We ran SCAN on TlAsSe2 (P21/c) and found that its ΔE_f is -0.26 eV per atom.
We ran vdW-DF-cx on HoRh2 (Fd-3m) and found that its atomic volume is 17.0 Å³ per atom. Experiment gives HoRh2 (Fd-3m) a volume of 17.06 Å³/atom (diffraction).
When Bi2Ge3O9 (P63/m) is calculated with HSEsol, the calculated energy band gap is 4.56 eV.
We ran optB86b-vdW on orthorhombic Cr7C3 and found that its m_spin(Cr) is 0.00 μB.
We ran r2SCAN+D4 on defect chalcopyrite CdIn2Te4 (I-4) and found that its atomic volume is 35.7 Å³ per atom. When CdIn2Te4 (I-4) is measured, the volume is 34.10 Å³/atom (diffraction).
We ran RPBE on PtTe (R-3m) and found that its atomic volume is 25.2 Å³ per atom. Experiment gives it a volume of 22.65 Å³/atom (diffraction).
We ran BEEF-vdW on Hf2Au (I4/mmm) and found that its ΔE_f is -0.40 eV per atom.
When inverse spinel MgFe2O4 (Imma) (r2SCAN+U relaxed structure) is calculated with r2SCAN+U with independent particles and HSE06's gap, at long wavelengths, the refractive index n is 2.11 and the optical birefringence is 0.0482. Experimentally, MgFe2O4 (magnesioferrite, Fd-3m) has a refractive index of 2.39 (at 589 nm).
We ran DFT (PBEsol) on orthorhombic α-CuSCN and found that its calculated E_g^dir is 2.31 eV. Measurements on CuSCN (rhombohedral beta-CuSCN, R3m) find a smallest direct gap of 3.84 eV (film, UV-vis absorption).
We ran HSE06+D3 on 2H-WSe2 (remark: the highest of several in any direction) and found that its longitudinal-optical (LO) phonon frequency at the Brillouin zone center is 327 cm⁻¹.
When orthorhombic MoO3 is calculated with r2SCAN+rVV10, the cell length a is 13.766 Å, the b lattice parameter is 3.677 Å and the cell length c is 3.907 Å. Measurements on MoO3 (Pnma) find a = 13.86, b = 3.697, c = 3.962 Å (diffraction, on the paper's own axes).
We ran rVV10 on TbScO3 (Pnma) and found that its atomic volume is 12.7 Å³ per atom. As measured, it has a volume of 12.39 Å³/atom (diffraction).
We ran HSE06+D3 on orthorhombic CaSiN2 and found that its ΔE_f is -1.47 eV per atom.
We ran rVV10 on Cu2ZnSnS4 (I-4) and found that its ΔE_f is -0.50 eV per atom. In the lab, it shows a formation enthalpy of -468 kJ/mol (at 298 K, by reaction calorimetry from simple sulphides).
We ran r2SCAN+D3 on Eu3S4 (I-43d) and found that its cell length a is 8.522 Å. In the lab, Eu3S4 (I-43d) shows a = 8.527 Å (diffraction).
We ran DFT (r2SCAN) on fluorite-type SrCl2 (Fm-3m) and found that its highest Γ-point phonon frequency including LO-TO splitting is 227 cm⁻¹ and its longitudinal-optical (LO) phonon frequency at the Brillouin zone center is 227 cm⁻¹. As measured, it has a zone-centre LO phonon of 243 cm⁻¹ (fluorite).